DFT results

We ran DFT (PBEsol) on Ba₂BiTaO₆ (R3̄, no. 148) (+1% biaxial strain in the (0001) plane) (remark: doubtful) and found that its hole mass (harmonic mean over directions) is 0.431 m_e. When PdAg₇ (Pmm2, no. 25) is calculated with r2SCAN meta-GGA (remark: doubtful: it includes the strain energy of another functional's geometry), the energy of formation is -0.02 eV/atom. When ordered Ni₂Ge₀.₅Si₀.₅ (P6̄m2, no. 187) is calculated with PW91, the computed band gap is 0.00 eV. When Pb₃ZrTi₂O₉ (Cm, no. 8) is calculated with PBE+rVV10L (remark: doubtful), the mean electron mass is 0.81 m_e. When KY₃S₃TeSe (P6̄, no. 174) is calculated with HSE06@PBE, the computed band gap is 1.83 eV. When TaW2MoN4 (P3m1) (+2.4% biaxial strain in the (0001) plane) is calculated with DFT (PBEsol), the volume is 12.2 Å³/atom. When Cu₃CSe (Pmmm, no. 47) is calculated with r2SCAN+rVV10 (remark: doubtful: it includes the strain energy of another functional's geometry), the energy of formation is 0.52 eV/atom. When In₂PtBi₂ (C2/c, no. 15) (+2.4% biaxial strain in the (001) plane) is calculated with DFT (PBE), the longest distance from Bi to its first shell of neighbours is 2.957 Å and the strain normal to the (001) plane is -2.735 %. We ran PBE+SOC on CdO (Fm-3m) and found that its density of states within about 0.2 eV of the Fermi level is 0.040 states/eV per atom. When rock-salt tantalum(III) nitride is calculated with DFT (PBE), the energy of formation is -0.84 eV/atom. Measurements on TaN (phase not stated) find a formation enthalpy of -58.2 kcal/mol (298 K). When K₃As₅O₉ (P31m, no. 157) is calculated with r2SCAN meta-GGA, the mean electron mass is 0.66 m_e. When vacancy-ordered double perovskite cesium hexachlorotellurate(IV) (Fm3̄m, no. 225) (-2.4% uniaxial strain along [110], other dimensions held) is calculated with DFT (PBE) (remark: doubtful), the hole mass (harmonic mean over directions) is 2.479 m_e. We ran r2SCAN meta-GGA on Mg₅In (R32, no. 155) and found that its volume is 22.4 Å³/atom. We ran DFT (PBEsol) on Ti3SiO8 (Cmmm) (+1.2% shear strain between [010] and [100]) and found that its mean distance to the nearest neighbour is 1.858 Å, its shortest distance from O to its first shell of neighbours is 1.788 Å and its longest distance from O to its first shell of neighbours is 1.978 Å. We ran PET-OMat-S (machine-learned potential) on Ca₃Cu₂FeO₆ (P4/mmm, no. 123) (+0.5% biaxial strain in the (001) plane) and found that its volume is 12.3 Å³/atom. We ran RPBE on CaIn₂P₂ (P6₃/mmc, no. 194) and found that its hole mass (harmonic mean over directions) is 0.106 m_e. We ran WC on rutile hafnium(IV) oxide and found that its volume is 12.5 Å³/atom. Measurements on HfO2 (P21/c) find a volume of 11.53 Å³/atom (diffraction). When B₂NSb (P6̄m2, no. 187) is calculated with DFT-LDA, the energy of formation is 1.48 eV/atom. When HfTi₂Mo₃N₆ (P3m1, no. 156) is calculated with r2SCAN meta-GGA, the volume is 10.1 Å³/atom. When BaTiTe₃ (P6₃/mmc, no. 194) (+2% biaxial strain in the (0001) plane, other dimensions held) is calculated with r2SCAN meta-GGA, the density of states within about 0.2 eV of the Fermi level is 0.373 states/eV per atom, the energy relative to the unstrained cell is 5.974 meV/atom and the mean in-plane stress, positive in tension is 1.451 GPa. When Fe6Co6PtNi (P4mm) (+1.5% uniaxial strain along [100]) is calculated with DFT (PBE), the volume is 11.8 Å³/atom. We ran PBE+D3(BJ) on ZrPt₃Se₅Te₃ (P3m1, no. 156) (+1% biaxial strain in the (0001) plane) and found that its density of states within about 0.4 eV of the Fermi level is 0.338 states/eV per atom, its energy relative to the unstrained cell is 2.135 meV/atom and its mean in-plane stress, positive in tension is 1.487 GPa. We ran DFT (PBEsol) on PdNiSi₂ (Pmm2, no. 25) and found that its volume is 12.7 Å³/atom. When Hf₃Ta₃BC₅ (Cm, no. 8) (-1.6% biaxial strain in the (001) plane) is calculated with PET-OMat-S (machine-learned potential), the volume is 11.7 Å³/atom. We ran DFT (PBE) on AgSe₃ (P4/mmm, no. 123) and found that its density of states within about 0.2 eV of the Fermi level is 0.435 states/eV per atom and its mean Fermi velocity is 10.75 10⁵ m/s. We ran HSE06 hybrid DFT on cuprite (red copper oxide) (+4.5% biaxial strain in the (001) plane) and found that its computed band gap is 1.70 eV. In the lab, unstrained Cu2O (Pn-3m) shows a band gap of 2.2 eV (direct). We ran rSCAN on manganese monotelluride (P6₃/mmc, no. 194) (at 6 GPa) and found that its net moment is 0.00 μB/atom. When ordered CoGe₀.₂₅Si₀.₇₅ (P2₁, no. 4) (+1% uniaxial strain along [001]) is calculated with GFN1-xTB (tight binding), the energy relative to the unstrained cell is 0.658 meV/atom and the uniaxial stress, positive in tension is 1.786 GPa. When ordered Mg₀.₅Zn₀.₅O (P4̄m2, no. 115) (+1% biaxial strain in the (001) plane) is calculated with DFT (PBE), the volume is 12.3 Å³/atom. When Na₂Be₃S₄ (P6̄m2, no. 187) (-1.2% biaxial strain in the (0001) plane) is calculated with DFT (PBE), the volume is 19.9 Å³/atom. When Ba₃ZrHf₂O₉ (P4/mmm, no. 123) (+1% biaxial strain in the (001) plane, other dimensions held) is calculated with DFT (PBEsol), the mean distance to the nearest neighbour is 2.260 Å, the shortest distance from O to its first shell of neighbours is 2.068 Å and the longest distance from O to its first shell of neighbours is 2.100 Å. When ordered GaP₀.₅As₀.₅ (P3m1, no. 156) (on the lattice of In2PAs) is calculated with DFT (PBEsol), the mean distance to the nearest neighbour is 2.564 Å and the mean distance from the Ga site to its 4 nearest neighbours is 2.591 Å.